We ran PBEsol on a C dopant on a N site (next to 2 Nb and 4 Ti) in N₅NbTi₄ (C2/m) (1 in every 15 substituted) and found that its lattice parameter a is 9.983 Å, its b is 3.002 Å, its c-axis lattice parameter is 7.360 Å, its doped-site bond distance d_avg, averaged over the 6 nearest neighbours is 2.110 Å and its relative change in volume per atom is 0.419 %.

We ran PBE+D3 on a neutral missing P atom in CuAu-ordered GaInP₂ (32-site supercell) (remark: doubtful: the moment doesn't fit the electron count, so bands are partly filled on this k-mesh) and found that its total magnetic moment per cell is 0.584 μB and its max. atomic spin moment ms is 0.049 μB.

When BNa₃S₂Se (C2/c) is calculated with r2SCAN, the volumetric mass density is 2.450 g/cm^3, the mean distance to the closest neighbouring atom is 2.271 Å, the lattice parameter a is 11.91 Å, the b is 6.771 Å, the c-axis lattice parameter is 8.480 Å and the lattice parameter β (conventional cell) is 118.0 degrees.

When a neutral S interstitial in PbS2 (I4/mcm) (24-atom cell, S-rich) is calculated with PET-OMAD-S (machine-learned potential), the E_f is 1.30 eV.

When the (100) surface plane of P₂W (C2/m) (film 11.2 angstroms in thickness) is calculated with PBE, the surface energy is 1.51 J/m^2.

When a neutral missing S atom (site 2 of 3) in a sheet of Nb₂PdS₆ (27-site supercell) is calculated with LDA (remark: doubtful: the average over energy may be far from the value at the Fermi level itself, and can even change the other way), the DOS within ~0.4 eV of EF is 0.246 states/eV per atom.

We ran RPBE on the (11-20) surface of InY2AlN4 (P3m1) (3.6 Å film) and found that its CBM depth below vacuum is 1.59 eV.

When the (110) surface plane of CaCl₂ (Fm3̄m) (film 9.4 angstroms in thickness) is calculated with HSEsol, the CBM depth below vacuum is 1.43 eV.

We ran PBE on a N dopant on an O site (site 3 of 3) in GeO₈Si₃ (Cmmm) (doped with 12.5% nitrogen) (remark: doubtful) and found that its max. atomic spin moment ms is 0.299 μB.

We ran optB88-vdW on a neutral missing N atom (next to 6 Sc) in In₂N₅Sc₃ (R3̄m) (30-site supercell) and found that its calculated largest spacing between adjacent energy levels near the Fermi level is 0.542 eV and its calculated energy separation between the highest filled and lowest empty states is 0.000 eV.

We ran PBE+D3(BJ) on S₂SnTe₂Zr (P3m1) and found that its DOS within ~0.4 eV of EF is 0.297 states/eV per atom.

We ran PBE+D3(BJ) on Ga₂SeTe (R3m) and found that its calculated min. direct gap is 0.309 eV. When GaTe0.5Se0.5 (alloy, monoclinic, C2/m) is measured, the band gap is 1.8 eV (nanostructure, photoluminescence).

We ran r2SCAN on GeSiO4 (C2/m) and found that its V/N is 9.4 Å³/atom.

We ran PBE+D3 on the (001) surface plane of Br₂Cl₃Na₅ (C2/m) (film 12.8 angstroms in thickness) and found that its ionisation energy is 6.58 eV.

When a W dopant on a Ti site in HTi (Fm3̄m) (1 in every 16 substituted) is calculated with PBEsol, the DOS within ~0.4 eV of EF is 0.815 states/eV per atom.

We ran PBEsol on a neutral S-on-Sb antisite in S₃SbTl₃ (R3m) (28-site supercell) and found that its mean outward relaxation of the nearest neighbours around the defect is -0.137 Å and its greatest distance moved by any host atom is 0.149 Å.

When a neutral Se-on-W antisite (site 3 of 4) in Se₅Te₃W₄ (P1) (24-atom supercell, elemental reference states) is calculated with rVV10, the E_f is 2.87 eV.

When the (110) surface plane of Cu₂F₅Na₃ (I4/mmm) (film 7.1 angstroms in thickness) is calculated with PBE+U+D3(BJ), the calculated min. direct gap is 1.444 eV.

We ran MACE-MPA-0 (machine-learned potential) on a neutral missing Ge atom (site 5 of 9) in Ge₉Si₇ (Pm) (in the germanium-rich limit, using a cell of 32 atoms) and found that its E_f is 1.91 eV.

We ran PBEsol on a neutral missing Mn atom in MnSe (R3̄m) (28-site supercell) and found that its mean outward relaxation of the nearest neighbours around the defect is 0.065 Å and its greatest distance moved by any host atom is 0.121 Å.

We ran PBE on a neutral missing Li atom (site 1 of 5) in Cl₂Li₅P (P2/m) (32-site supercell) and found that its mean outward relaxation of the nearest neighbours around the defect is -0.101 Å and its greatest distance moved by any host atom is 0.344 Å.

We ran PBEsol on an Au dopant on a Cu site (9-fold site) in cuprostibite (Cu₂Sb) (1 in every 16 substituted) and found that its DOS within ~0.4 eV of EF is 0.306 states/eV per atom.

We ran PBE on the (112̄0) surface plane of Cd₂SeTe (P3m1) (film 11.1 angstroms in thickness) and found that its CBM depth below vacuum is 4.09 eV.

When GaInO₆Sc₂ (R3) is calculated with MACE-MPA-0 (machine-learned potential), the isotropic shear modulus μ (Hill approximation) is 70.91 GPa, the E_Hill is 185.6 GPa, the maximum zone-centre phonon frequency ω_max of the modelled cell is 612.4 cm^-1, the ΔE_mix vs. R32 ScInO₃ and R32 ScGaO₃ is 1.274 meV atom⁻¹, the isotropic Poisson ratio (VRH) is 0.309 and the longitudinal acoustic velocity (polycrystalline average) is 7.006 km/s.